{"compound": "La-Mg-Pb compound La2MgPb", "space_group": "#194", "method": "MACE-MPA-0 (machine-learned potential)", "heat of formation [eV atom⁻¹]": -0.17}
{"compound": "Hf2ZrTiO8", "space_group": "P-4m2", "system": "+2.4% biaxial strain in the (001) plane", "method": "DFT-LDA", "total energy per atom referenced to zero strain [meV per atom]": 13.47, "average in-plane stress (tensile positive) [GPa]": 7.096}
{"compound": "Sn3Ge3N8", "space_group": "#174", "system": "-3% biaxial strain in the (0001) plane", "method": "DFT (PBEsol)", "strain along the (0001) plane normal [%]": 0.893}
{"compound": "gallium aluminum nitride (GaAlN2)", "space_group": "#156", "system": "-3% biaxial strain in the (0001) plane", "method": "DFT (PBE)", "calculated bandgap [eV]": 2.47}
{"compound": "LiNiO6Cl", "space_group": "#149", "system": "+2% biaxial strain in the (11-20) plane", "method": "PET-MAD-S 1.6 (machine-learned potential)", "cell volume per atom [Å^3/atom]": 9.7}
{"compound": "Nb2Mo2S5Se3", "space_group": "#156", "system": "+1.6% biaxial strain in the (0001) plane", "method": "r2SCAN+D3(BJ)", "total energy per atom referenced to zero strain [meV per atom]": 7.073, "average in-plane stress (tensile positive) [GPa]": 3.707}
{"compound": "wurtzite InAs", "space_group": "#186", "measured": "InAs (F-43m): volume = 27.79 Å³/atom (diffraction)", "method": "DFT (PBEsol)", "cell volume per atom [Å^3/atom]": 28.3}
{"compound": "GaAlBi2", "space_group": "P3m1", "system": "-2.4% uniaxial strain along [0001]", "method": "DFT (PBEsol)", "⟨ε⊥⟩ [%]": 0.552}
{"compound": "lead scandium niobium oxide (Pb2ScNbO6)", "space_group": "#38", "system": "on the lattice of Pb2InNbO6", "measured": "unstrained Pb2ScNbO6 (alloy, Pm-3m): band gap = 3.2 eV (optical absorption edge)", "method": "HSE06 hybrid DFT", "calculated minimum direct energy gap [eV]": 3.901}
{"compound": "Ti2N2O", "space_group": "#36", "method": "MACE-MPA-0 (machine-learned potential)", "Hill shear modulus [GPa]": 25.72, "Young's modulus (Voigt–Reuss–Hill average) [GPa]": 68.58, "Poisson's ratio from the Hill-averaged bulk and shear moduli": 0.333, "isotropic aggregate VP [km s⁻¹]": 6.112, "vt (polycrystal) [km s⁻¹]": 3.056, "Debye temperature (elastic) [K]": 398.1}
{"compound": "CuAu-ordered InGaSb2", "method": "SevenNet-l3i5 (machine-learned potential)", "Hill shear modulus [GPa]": 14.85, "Young's modulus (Voigt–Reuss–Hill average) [GPa]": 38.65, "elastic constant C11 [GPa]": 56.34, "elastic constant C12 [GPa]": 18.00, "elastic constant C13 [GPa]": 24.43, "elastic constant C33 [GPa]": 46.19}
{"compound": "L12 NbCo3", "space_group": "#221", "system": "-3% biaxial strain in the (001) plane", "method": "AM05", "electronic density of states near the Fermi level (within about 0.2 eV) [states/eV per atom]": 1.053, "average band velocity magnitude at EF [10⁵ m/s]": 2.598, "total energy per atom referenced to zero strain [meV per atom]": 27.38, "average in-plane stress (tensile positive) [GPa]": -13.70}
{"compound": "rubidium iron tungsten oxide (RbFeW2O8)", "space_group": "#164", "method": "r2SCAN meta-GGA", "calculated band gap on the k-point mesh, which may exceed the true gap (0 if below 0.1 eV) [eV]": 2.15}
{"compound": "Ge2Sc2Se5", "space_group": "#164", "system": "on the lattice of Ge2Ga2Se5", "method": "WC", "calculated bandgap [eV]": 0.67}
{"compound": "scandium zinc boride (ScZn3B)", "space_group": "#221", "method": "PET-MAD-S 1.6 (machine-learned potential)", "cell volume per atom [Å^3/atom]": 14.5}
{"compound": "ZrTiN2O", "space_group": "Cm", "method": "DFT (PBE)", "reciprocal of the direction-averaged inverse hole effective mass [m₀]": 0.862}
{"compound": "PdNiGe2", "space_group": "P21/m", "system": "on the lattice of PdNiSi2", "method": "DFT (PBEsol)", "calculated bandgap [eV]": 0.00}
{"compound": "indium telluride (InTe)", "space_group": "#225", "system": "-1% uniaxial strain along [001]", "method": "DFT (PBE)", "electronic density of states near the Fermi level (within about 0.2 eV) [states/eV per atom]": 0.502, "average band velocity magnitude at EF [10⁵ m/s]": 9.197, "total energy per atom referenced to zero strain [meV per atom]": 0.679, "tension-positive uniaxial stress [GPa]": -0.769}
{"compound": "Sr3SiSe", "space_group": "#156", "method": "GW (G₀W₀@LDA)", "calculated bandgap [eV]": 0.92}
{"compound": "gold zinc tin sulfide (Au2ZnSnS4)", "space_group": "#121", "method": "DFT (PBE)", "heat of formation [eV atom⁻¹]": -0.21}
{"compound": "lithium bismuth oxide (LiBiO3)", "space_group": "#167", "method": "DFT (PBEsol)", "remark": "without LO-TO splitting", "ω_max(Γ) [1/cm]": 620}
{"compound": "Zr2NCl", "space_group": "#187", "method": "r2SCAN meta-GGA", "electronic density of states near the Fermi level (within about 0.2 eV) [states/eV per atom]": 0.342, "average band velocity magnitude at EF [10⁵ m/s]": 4.191}
{"compound": "tantalum niobium oxide (TaNbO5)", "space_group": "#107", "method": "DFT (PBE)", "calculated minimum direct energy gap [eV]": 1.272}
{"compound": "Mo2SeS3", "space_group": "#156", "method": "rev-vdW-DF2", "cell volume per atom [Å^3/atom]": 18.5}